First-principles data

Sc2Te3 (C2/m), neutral Te interstitial, 30-atom cell, Te-rich by PET-MAD-S 1.6 (machine-learned potential) => formation energy E_f 1.9 eV
NaAg2Cl3 (I4/mmm), (100) surface, 7.8 Å film by PBEsol => ionization potential 5.3 eV
BaAg2Bi2 (Cmme), In substituting for Bi (5-fold site), 1 in 12 by PBEsol => substitution energy 0.4 eV
Hf₂Mn₃Ga (#194), (10-10)-oriented surface, 8.5 Å thick film by HSEsol => calculated electronic band gap 0.0 eV
NaTbSe₂ (#166) by PBEsol => highest spin magnetic moment among all atomic sites 5.860 Bohr magnetons
CaZnSn, (001) film, thickness: approx. 8 Å, indexing: ordered cell by WC => work function φ 2.8 eV
HfTa₅C₆ (#164), neutral Hf-on-Ta antisite (site 2 of 3), 48-atom host supercell by PBEsol => DOS near EF (about ±0.4 eV) 0.298 states/eV per atom
HgSe (Pnma) by rev-vdW-DF2 => harmonic mean of the directional hole effective masses 0.575 m_0, Voigt–Reuss–Hill shear modulus 8.97 GPa, modulus of elasticity (Hill average) 23.41 GPa, νH 0.304 [measured: HgSe (F-43m): shear modulus = 14.8 GPa (isotropic average of measured elastic constants), Poisson's ratio = 0.361 (isotropic average of measured elastic constants); HgSe (zinc blende, F-43m): hole mass = 0.78 m_e (single value)]
CsNa₂H₂F (#71), (010)-oriented surface, 11.5 Å thick film by r2SCAN+rVV10 => electron affinity 0.5 eV
Fr₂NiCl₆ (#225) by DD-r2SCANH => calculated largest gap near EF 3.393 eV, calculated occupied-unoccupied gap 3.393 eV
Ba₂ZrTaO₆ (#225) by MACE-MPA-0 (machine-learned potential) => polycrystalline shear wave velocity 3.222 km s⁻¹, ΘD (elastic) 435.8 K
Hf₂VTe₆ (#12), sheet, layer count 1 by HSE06+D3(BJ) => work function φ 5.4 eV
HfTaS₂Se₂ (#164), Cl-for-Se substitution, 1/8 substitution by r2SCAN+D3(BJ) => DOS near EF (about ±0.4 eV) 0.292 states/eV per atom
Fe2P-type Pt₂Ge, Pd-for-Pt substitution (10-fold site), 16.7% Pd doping by optPBE-vdW (remark: doubtful) => DOS near EF (about ±0.4 eV) 0.265 states/eV per atom
Ni₂CuAl (#119) by SevenNet-l3i5 (machine-learned potential) (remark: without LO-TO splitting) => highest Γ-point phonon frequency 322 cm-1
Ba₄GeBr₄ (#12), (001)-oriented surface, 10.0 Å thick film by r2SCAN => ionization potential 3.1 eV
CsMgTlTe₂ (#12) by HSEsol => calculated Eg (direct) 2.313 eV
FeGa₅ (#140), In-for-Ga substitution (2-fold site), 1/20 substitution by PBEsol+SOC => DOS near EF (about ±0.4 eV) 0.619 states/eV per atom, largest orbital moment magnitude on any atom 0.054 Bohr magnetons
TiTaO₄ (#13), (010)-oriented surface, 11.3 Å thick film by r2SCAN+D3(BJ)-ATM => highest spin magnetic moment among all atomic sites 0.723 Bohr magnetons
ordered Mg₀.₅Hg₀.₅S (#33), (100)-oriented surface, 3.5 Å thick film by TASK => electron affinity 2.7 eV
CsCl-type SmRh by r2SCAN => elastic stiffness c44 31.73 GPa, highest spin magnetic moment among all atomic sites 5.246 Bohr magnetons, νH 0.390, longitudinal sound velocity vl (polycrystalline) 3.345 km s⁻¹, polycrystalline shear wave velocity 1.418 km s⁻¹, ΘD (elastic) 172.5 K
AgInSe2 (R-3m) by AM05 => DOS near EF (about ±0.4 eV) 0.346 states/eV per atom
InGa₄N₂As₃ (#160), (11-20)-oriented surface, 5.6 Å thick film by r2SCAN (remark: doubtful: the cell's symmetry or starting geometry may have kept it from a lower structure) => ionization potential 5.1 eV
SrIrIn2 (Cmcm) by HSE06 => DOS near EF (about ±0.4 eV) 0.407 states/eV per atom
TiGeTe₄ (#36), P-for-Te substitution (site 4 of 4), 1/24 substitution by PET-OMAD-S+D3(BJ) (machine-learned potential) => substitution energy 0.6 eV
hcp Au (P63/mmc), Zn substituting for Au, 1 in 36 by r2SCAN (remark: doubtful) => substitution energy -0.6 eV
MoPd₉Ag₂ (#123), Au-for-Pd substitution (site 1 of 4), 1/18 substitution by r2SCAN+rVV10 => DOS near EF (about ±0.4 eV) 0.904 states/eV per atom
PdNiSn (#189), (10-10)-oriented surface, 18.4 Å thick film by PBEsol => work function φ 4.7 eV
LaCu₅ (#216), neutral missing Cu atom (6-fold site), 24-atom host supercell by LDA => DOS near EF (about ±0.4 eV) 0.456 states/eV per atom
CaHf₄S₈ (#166), neutral missing Hf atom (site 1 of 2), pure-element reservoirs, 26-atom supercell by HSE06 (remark: doubtful: it includes the strain energy of another functional's geometry) => formation energy E_f 4.8 eV
Sb₈Te₃ (#12), I-for-Te substitution (6-fold site), 1/9 substitution by SevenNet-l3i5 (machine-learned potential) (remark: doubtful: it includes the strain energy of another functional's geometry) => substitution energy -0.1 eV
Mg₄TeSeCl₄ (#12) by MACE-MPA-0+D3(BJ) (machine-learned potential) => formation enthalpy -1.6 eV atom⁻¹